Calculated properties

As measured, MgGeN2 (wurtzite-derived orthorhombic, Pna21) has a = 5.494, b = 6.611, c = 5.166 Å (powder, on the paper's own axes). As measured, unstrained MgGeN2 (Pna21) has a density of 4.41 g/cm³ (X-ray density, X-ray powder diffraction). Calculations on orthorhombic magnesium germanium nitride in Pna21 ((001) plane strained biaxially by +1.5%) with PBEsol yield an a-axis lattice constant of 5.581 Å, a lattice parameter b of 6.719 Å, a cell length c of 5.123 Å, a density of 4.320 g/cm3, an avg. NN distance rNN of 1.926 Å and a shortest N–neighbor distance in the first coordination shell of 1.861 Å.

In experiments on unstrained Al4C3 (D7_1, R-3m), a = 3.329, c = 24.933 Å. In experiments on unstrained Al4C3 (R-3m), the density is 2.99 g/cm³ (theoretical density). Calculations on rhombohedral Al4C3 in R-3m (-3% biaxial strain in the (0001) plane) with PBE yield an a-axis lattice constant of 3.253 Å, a cell length c of 25.35 Å, a density of 3.086 g/cm3, an avg. NN distance rNN of 1.948 Å, a shortest C–neighbor distance in the first coordination shell of 1.912 Å and a first-shell C bond distance (max.) of 2.222 Å.

With r2SCAN, we obtain for ordered Sc0.5Al0.5N in R-3m an a-axis lattice constant of 3.040 Å, a cell length c of 29.54 Å, a density of 4.213 g/cm3 and an avg. NN distance rNN of 2.116 Å.

In the lab, Eu2CdP2 (Cmc21) shows a = 4.298 Å (single crystal, 200 K, single-crystal X-ray diffraction, on the paper's own axes). Calculations on Eu2CdP2 in Cmc21 with PBE+U yield an a-axis lattice constant of 4.319 Å, a lattice parameter b of 16.44 Å and a cell length c of 7.463 Å.

With PBE, we obtain for ordered Ba0.5Sr0.5Ni2 in Pnma an a-axis lattice constant of 8.730 Å, a lattice parameter b of 5.320 Å and a cell length c of 9.203 Å.

Experimentally, TiCoGe (P-62m) has a = 6.222, c = 3.728 Å (Fe2P type). With PBEsol, we obtain for TiCoGe in P-62m an a-axis lattice constant of 6.087 Å, a cell length c of 3.720 Å, a density of 7.487 g/cm3 and an avg. NN distance rNN of 2.438 Å.

Calculations on LaPtInSi2 in Pmm2 (-1% uniaxial strain along [100]) with PBE yield an a-axis lattice constant of 4.331 Å, a lattice parameter b of 4.545 Å, a cell length c of 10.44 Å, a density of 8.162 g/cm3, an avg. NN distance rNN of 2.657 Å and a shortest Si–neighbor distance in the first coordination shell of 2.431 Å.

Calculations on a 2D sheet of PbSnO2 (+1% in-plane uniaxial strain perpendicular to the shortest lattice vector) with PBE yield an a-axis lattice constant of 4.120 Å, a lattice parameter b of 7.471 Å, an avg. NN distance rNN of 2.226 Å, a distance between the outermost atomic planes of 2.462 Å, a shortest Sn–neighbor distance in the first coordination shell of 2.183 Å and a first-shell Sn bond distance (max.) of 2.290 Å.

Calculations on IrCuAs2I2 in P21/c with PBE+D3(BJ) yield an a-axis lattice constant of 6.419 Å, a lattice parameter b of 6.306 Å, a cell length c of 6.356 Å, a density of 8.512 g/cm3, an avg. NN distance rNN of 2.550 Å and an interaxial angle β in the conventional cell of 90.69 degrees.

When MgNb2O6 (Pbcn) is measured, a = 14.188, b = 5.7, c = 5.033 Å (diffraction, on the paper's own axes) and the density is 4.99 g/cm³ (magnocolumbite). With PBEsol, we obtain for magnesium niobate in Pbcn an a-axis lattice constant of 14.20 Å, a lattice parameter b of 5.700 Å, a cell length c of 5.015 Å, a density of 5.011 g/cm3, an avg. NN distance rNN of 1.891 Å and a shortest O–neighbor distance in the first coordination shell of 1.805 Å.

Calculations on Ba2TiSnO6 in P4/mmm with LDA yield an a-axis lattice constant of 4.033 Å, a cell length c of 8.032 Å, a density of 6.828 g/cm3, an avg. NN distance rNN of 2.148 Å, a shortest Ti–neighbor distance in the first coordination shell of 1.932 Å and a first-shell Ti bond distance (max.) of 2.017 Å.

With LDA, we obtain for Y6InGaN8 in C2/m (uniaxial strain ε = -1.6% along [010]) an a-axis lattice constant of 21.59 Å, a lattice parameter b of 3.318 Å, a cell length c of 5.871 Å, a density of 6.585 g/cm3, an avg. NN distance rNN of 2.324 Å and a shortest In–neighbor distance in the first coordination shell of 2.301 Å.

Calculations on Hf2ZrNbO8 in Amm2 (uniaxial strain ε = +1.5% along [100]) with PBEsol yield an a-axis lattice constant of 3.613 Å, a lattice parameter b of 7.061 Å, a cell length c of 10.19 Å, a density of 8.544 g/cm3, an avg. NN distance rNN of 2.059 Å and a shortest Zr–neighbor distance in the first coordination shell of 2.074 Å.

With PBE, we obtain for Au2PTe3I2 in Pm ((001) plane strained biaxially by +1%) an a-axis lattice constant of 4.629 Å, a lattice parameter b of 4.109 Å, a cell length c of 13.00 Å, a density of 7.131 g/cm3, an avg. NN distance rNN of 2.821 Å and a shortest Te–neighbor distance in the first coordination shell of 2.538 Å.

With PBE+D3(BJ), we obtain for ordered In0.75Ga0.25Se in P3m1 (uniaxial strain ε = +1% along [0001]) an a-axis lattice constant of 3.958 Å, a cell length c of 16.77 Å, a density of 5.331 g/cm3, an avg. NN distance rNN of 2.617 Å, a shortest Ga–neighbor distance in the first coordination shell of 2.539 Å and a first-shell Ga bond distance (max.) of 2.631 Å.

Calculations on LiLaTi2O6 in I-42m (at p = 9 GPa) with r2SCAN yield an a-axis lattice constant of 5.296 Å, a cell length c of 7.685 Å, a density of 5.202 g/cm3, an avg. NN distance rNN of 2.018 Å, a shortest La–neighbor distance in the first coordination shell of 2.459 Å and a first-shell La bond distance (max.) of 2.648 Å.